Computed values

[SevenNet-l3i5 (machine-learned potential)] Ni2La2GeAs [P-6m2, no. 187] (remark: without LO-TO splitting): highest phonon wavenumber at q = 0 (without LO–TO splitting) = 190 1/cm
[r2SCAN meta-GGA] NaRb2AsBr2Cl4 [I4/mmm, no. 139] (remark: without LO-TO splitting): highest phonon wavenumber at q = 0 (without LO–TO splitting) = 270 1/cm
[SevenNet-l3i5 (machine-learned potential)] Li2RbCsSe2 [P4mm, no. 99] (remark: without LO-TO splitting): highest phonon wavenumber at q = 0 (without LO–TO splitting) = 313 1/cm
[DFT (PBEsol)] TlCuGeS4 [I-4, no. 82] (remark: without LO-TO splitting): highest phonon wavenumber at q = 0 (without LO–TO splitting) = 373 1/cm
[DFT-LDA] AlNi2Mo [P4/mmm, no. 123] (remark: without LO-TO splitting): highest phonon wavenumber at q = 0 (without LO–TO splitting) = 351 1/cm
[DFT (PBEsol)] PtAl3Mo4 [Fmm2, no. 42] (remark: without LO-TO splitting): highest phonon wavenumber at q = 0 (without LO–TO splitting) = 377 1/cm
[HSE12s] D03 triiron aluminide, biaxially strained by -1% in the (001) plane (remark: doubtful: the cells may be in different spin or electronic states, so their differences needn't come from the stated change; without LO-TO splitting): highest phonon wavenumber at q = 0 (without LO–TO splitting) = 351 1/cm
[r2SCAN meta-GGA] CaK2Cl4 [C2/m, no. 12], biaxially strained by +1% in the (010) plane (remark: without LO-TO splitting): highest phonon wavenumber at q = 0 (without LO–TO splitting) = 243 1/cm
[MACE-MPA-0 (machine-learned potential)] CoFeTiSi [F-43m, no. 216], biaxially strained by +1.5% in the (001) plane (remark: without LO-TO splitting): highest phonon wavenumber at q = 0 (without LO–TO splitting) = 349 1/cm
[GFN1-xTB (tight binding)] zinc-blende gallium nitride, at 8 gigapascals (remark: without LO-TO splitting): highest phonon wavenumber at q = 0 (without LO–TO splitting) = 456 1/cm; vs observed: GaN (F-43m) at ambient pressure: highest zone-centre phonon 552 cm⁻¹
[PET-MAD-S 1.6 (machine-learned potential)] WPbRaO6 [P312, no. 149] (remark: without LO-TO splitting): highest phonon wavenumber at q = 0 (without LO–TO splitting) = 760 1/cm
[DFT (PBEsol)] SnSrK2S4 [I-42m, no. 121], biaxially strained by -3% in the (001) plane (remark: without LO-TO splitting): highest phonon wavenumber at q = 0 (without LO–TO splitting) = 326 1/cm
[DFT-LDA] Sc2CH2 [P-3m1, no. 164] (remark: without LO-TO splitting): highest phonon wavenumber at q = 0 (without LO–TO splitting) = 1170 1/cm
[r2SCAN meta-GGA] GaInSc5N7 [R3m, no. 160] (remark: without LO-TO splitting): highest phonon wavenumber at q = 0 (without LO–TO splitting) = 672 1/cm
[PET-OMAD-S (machine-learned potential)] ScGaN2 [P2/m], +2.4% biaxial strain in the (100) plane, other dimensions held (remark: without LO-TO splitting): highest phonon wavenumber at q = 0 (without LO–TO splitting) = 659 1/cm
[PET-MAD-S 1.6 (machine-learned potential)] Rh2SrAs2 [P3221, no. 154], with the lattice vectors of SrRh2P2 (remark: without LO-TO splitting): highest phonon wavenumber at q = 0 (without LO–TO splitting) = 386 1/cm
[r2SCAN meta-GGA] SnScMg2 [P4/mmm, no. 123], biaxially strained by +2.4% in the (001) plane, cell otherwise fixed (remark: without LO-TO splitting): highest phonon wavenumber at q = 0 (without LO–TO splitting) = 261 1/cm
[r2SCAN meta-GGA] NiHf6Ge2 [P-62m, no. 189], uniaxial strain ε = -0.5% along [0001] (remark: without LO-TO splitting): highest phonon wavenumber at q = 0 (without LO–TO splitting) = 227 1/cm
[PET-OMAD-S (machine-learned potential)] Pd2LaSb [R-3m, no. 166] (remark: without LO-TO splitting): highest phonon wavenumber at q = 0 (without LO–TO splitting) = 170 1/cm
[optPBE-vdW] Sr4N2HCl [R-3m, no. 166] (remark: without LO-TO splitting): highest phonon wavenumber at q = 0 (without LO–TO splitting) = 766 1/cm
[r2SCAN meta-GGA] barium metatantalate [P-31m, no. 162], biaxially strained by +3% in the (11-20) plane, cell otherwise fixed (remark: without LO-TO splitting): highest phonon wavenumber at q = 0 (without LO–TO splitting) = 750 1/cm
[PET-OMAD-S+D3(BJ) (machine-learned potential)] Cu2GaBS4 [I-4] (remark: without LO-TO splitting): highest phonon wavenumber at q = 0 (without LO–TO splitting) = 634 1/cm
[PET-OMat-S (machine-learned potential)] ZnMoB4 [Immm, no. 71] (remark: without LO-TO splitting): highest phonon wavenumber at q = 0 (without LO–TO splitting) = 933 1/cm
[DFT (PBEsol)] ZnCd3Se2Te2 [Amm2, no. 38] (remark: without LO-TO splitting): highest phonon wavenumber at q = 0 (without LO–TO splitting) = 180 1/cm
[HSE06 hybrid DFT] A15 IrV3 [Pm-3n, no. 223], uniaxial strain ε = +3% along [001] (remark: without LO-TO splitting): highest phonon wavenumber at q = 0 (without LO–TO splitting) = 320 1/cm
[DFT (PBEsol)] zinc-blende beryllium telluride, uniaxial strain ε = -0.75% along [110] (remark: without LO-TO splitting): highest phonon wavenumber at q = 0 (without LO–TO splitting) = 478 1/cm; vs observed: BeTe (F-43m): highest zone-centre phonon 461 cm⁻¹ (film, Raman scattering)
[DFT (PBEsol)] BiSc2SbO8 [Cmmm, no. 65] (remark: without LO-TO splitting): highest phonon wavenumber at q = 0 (without LO–TO splitting) = 722 1/cm
[PET-OMat-S (machine-learned potential)] ZnPdPtSc [I-4m2, no. 119] (remark: without LO-TO splitting): highest phonon wavenumber at q = 0 (without LO–TO splitting) = 245 1/cm
[HSE12s] YMg5 [Cmmm, no. 65], [001]–[100] shear strain: +1.2% (remark: without LO-TO splitting): highest phonon wavenumber at q = 0 (without LO–TO splitting) = 237 1/cm
[DFT (PBEsol)] ZnBr3 [C2, no. 5] (remark: without LO-TO splitting): highest phonon wavenumber at q = 0 (without LO–TO splitting) = 224 1/cm
[DFT (PBEsol)] W2CrFe [Fm-3m] (remark: without LO-TO splitting): highest phonon wavenumber at q = 0 (without LO–TO splitting) = 273 1/cm
[PET-OMat-S (machine-learned potential)] HgSrBaSb2 [Cmc21, no. 36] (remark: without LO-TO splitting): highest phonon wavenumber at q = 0 (without LO–TO splitting) = 139 1/cm